Simulation summary

## Ag4Cl2IBr in Aem2
DFT-PBEsol results
volume: 28 Å³ per atom

## FeMnCo<sub>2</sub>Ni<sub>8</sub> intermetallic in P-31m
r2SCAN+rVV10 results
volume: 11 Å³ per atom

## perovskite cesium cadmium fluoride
PET-MAD-S 1.6+D3(BJ) (machine-learned potential) results
volume: 18 Å³ per atom

## CoCu<sub>3</sub> intermetallic in Pm-3m, spins parallel
DFT (LDA) results
volume: 11 Å³ per atom

## Ag2B2S2TeSe in C2
DFT-r2SCAN results
volume: 19 Å³ per atom

## Lu<sub>3</sub>Pb<sub>7</sub> intermetallic in Cmmm
DFT-HSE06 results
volume: 28 Å³ per atom

## zirconium antimonide Zr<sub>5</sub>Sb<sub>4</sub> in P6<sub>3</sub>/mcm, -2% biaxial strain in the (11-20) plane
DFT-r2SCAN results
volume: 22 Å³ per atom

## tungsten ruthenium cobalt silicide W<sub>2</sub>RuCo<sub>2</sub>Si<sub>4</sub> in P3m1
DFT-PBEsol results
volume: 14 Å³ per atom

## potassium gold zirconium telluride K<sub>2</sub>Au<sub>2</sub>ZrTe<sub>4</sub> in C222
LAK results
volume: 34 Å³ per atom

## lithium aluminum sulfide LiAlS<sub>2</sub> in R-3m
PET-OMat-S (machine-learned potential) results
volume: 20 Å³ per atom

## Ba2OsBiO6 in R-3
DFT-r2SCAN results
volume: 15 Å³ per atom

## Hg4 Pb1 S2 Se4 Zn1 in Cm
PET-OMat-S (machine-learned potential) results
volume: 29 Å³ per atom

## CdGeP<sub>2</sub> chalcopyrite, +0.8% biaxial strain in the (110) plane
DFT-r2SCAN results
volume: 23 Å³ per atom
measured: unstrained CdGeP2 (I-42d): volume 22.15 Å³/atom (diffraction)

## aluminum indium selenide AlIn<sub>2</sub>Se<sub>3</sub> in P1, +2.4% uniaxial strain along [010]
HSE06+D3 results
volume: 29 Å³ per atom

## Ni<sub>2</sub>AgCu<sub>3</sub>Al<sub>2</sub> intermetallic in R3m
EAM (force field) results
volume: 14 Å³ per atom

## titanium palladium silicide Ti<sub>3</sub>Pd<sub>4</sub>Si<sub>4</sub> in Immm
PET-OMat-S (machine-learned potential) results
volume: 15 Å³ per atom